Simulation summary

Formula  Symmetry  System  Theory  Remark  Result  measured
AgAuTe  Cmcm  -  DFT-PBEsol  -  mean atomic volume 24.5 Å3/atom  -
MgZn3O4  No. 6  -  DFT-PBEsol  -  enthalpy of formation -1.80 eV/atom  -
Na2Mn2AsSb  P4mm  -  DFT-PBEsol  -  calculated electronic band gap 0.18 eV  -
KBa4P3O  No. 140  -  DFT-PBE  -  electron effective mass 0.78 mₑ  -
Fe6PtCo  No. 123  -  MS2  -  calculated electronic band gap 0.00 eV  -
YNbPtZn  Pm  +1% biaxial strain in the (001) plane, other dimensions held  DFT-PBE  -  calculated electronic band gap 0.00 eV  -
bcc palladium  -  -  PW91  -  electronic DOS in a window of about ±0.2 eV centered on the Fermi energy 1.347 states/eV per atom; mean magnitude of the group velocity on the Fermi surface 4.463 10⁵ m/s; ΔE vs. FCC 33.69 meV per atom  -
YGa2N3  No. 156  -  PET-OMat-S (machine-learned potential)  doubtful: the cell is unstable against strain in DFT  stiffness matrix element C44 16.79 GPa; ν_H 0.349  -
InScB2S6  No. 148  -  PET-OMat-S+D3(BJ) (machine-learned potential)  -  bulk elastic modulus 76 GPa  -
MnZn3  Pm-3m  -  DFT-PBEsol  not the ground state  electronic DOS in a window of about ±0.2 eV centered on the Fermi energy 0.537 states/eV per atom; mean magnitude of the group velocity on the Fermi surface 4.759 10⁵ m/s; spin polarisation in the vicinity of the Fermi level -10.12 %; G_VRH 61.24 GPa; VRH Young's modulus 153.4 GPa; stiffness matrix element C11 155.4 GPa  -
hcp cobalt  No. 194  -  revPBE  -  mean atomic volume 11.1 Å3/atom  volume = 11.08 Å³/atom (diffraction)
SiGe  No. 194  -  SevenNet-l3i5 (machine-learned potential)  -  mean atomic volume 18.2 Å3/atom  -
FeCo3  No. 12  -  DFT-PBE  -  electronic DOS in a window of about ±0.2 eV centered on the Fermi energy 0.921 states/eV per atom; mean magnitude of the group velocity on the Fermi surface 3.053 10⁵ m/s; spin polarisation in the vicinity of the Fermi level -66.10 %; largest single-site spin moment (m_max) 2.557 Bohr magnetons  -
copper germanium selenide  No. 8  -  SevenNet-l3i5 (machine-learned potential)  -  G_VRH 15.18 GPa; VRH Young's modulus 41.78 GPa; frequency of the highest optical mode at Γ in the computed cell 243.1 cm⁻¹; ΔE relative to the Imm2 configuration 44.84 meV per atom  -
GeSb2Se4  -  isolated sheet, +1% biaxial strain in its plane  rev-vdW-DF2  doubtful  WF 5.87 eV  -
CoNiSi4  No. 166  -2% biaxial strain in the (0001) plane  DFT-PBEsol  -  mean atomic volume 12.3 Å3/atom  -
HfTiNb2N4  No. 10  -  DFT-PBEsol  -  electronic DOS in a window of about ±0.2 eV centered on the Fermi energy 0.400 states/eV per atom  -
Sc3In2N5  R-3m  -  DFT-PBEsol  -  electron effective mass 0.37 mₑ  -
w-BN  P63mc  +2% uniaxial strain along [1-100], other dimensions held  DFT-PBE  -  calculated smallest valence-to-conduction band gap at the same k-point 7.847 eV  BN (hexagonal (h-BN), P63/mmc): smallest direct gap = 6.4 eV (film, 300 K, photocurrent spectroscopy)
WMoO6  No. 99  -  DFT-PBE  doubtful: the gap is so narrow that the bands may be crossed or inverted  calculated smallest valence-to-conduction band gap at the same k-point 0.079 eV  -
beta-Zn2V2O7  C2/m  +3% biaxial strain in the (010) plane  mBJ  doubtful  hole eff. mass (directional harmonic avg.) 1.632 mₑ  -
Li2TaNbO6  No. 38  +1.5% biaxial strain in the (100) plane  DFT-PBE  -  hole eff. mass (directional harmonic avg.) 3.572 mₑ; strain energy 1.765 meV per atom; mean in-plane normal stress in the tension-positive convention 1.526 GPa  -
SnSiO4  No. 3  -3% uniaxial strain along [010]  DFT-PBE  -  electron effective mass 0.45 mₑ  -
Sr2TiCoO6  P4/mmm  +1.5% uniaxial strain along [001]  DFT-PBEsol  doubtful: the k-mesh, or the interpolation on it, may be too coarse  largest single-site spin moment (m_max) 1.266 Bohr magnetons  -